Calculated properties

rock salt CaO (space group Fm-3m); B3LYP (remark: without LO-TO splitting); maximum zone-center phonon frequency (no LO-TO splitting) 268 cm^-1; vs experimental value: highest zone-centre phonon = 295 cm⁻¹ (infrared dielectric response)
BaV2O5(SeO3) (space group Pnma), on the r2SCAN structure; HSE; calculated energy gap 3.24 eV; vs experimental value: band gap = 2.13 eV (powder, UV-vis diffuse reflectance)